Computed values

According to SevenNet-l3i5 (machine-learned potential), Mo3TlTe3 in P6_3/m (-1% biaxial strain parallel to (10-10)) has a volume per atom of 27.0 Å^3/atom. In the lab, unstrained Mo3TlTe3 (P63/m) shows a volume of 25.20 Å³/atom (diffraction).
According to DFT (PBEsol), LiLa4AuO8 in Cmmm (+1.5% uniaxial strain along [001]) has a volume per atom of 14.5 Å^3/atom. In the lab, unstrained LiLa4AuO8 (Cmmm) shows a volume of 14.80 Å³/atom (diffraction).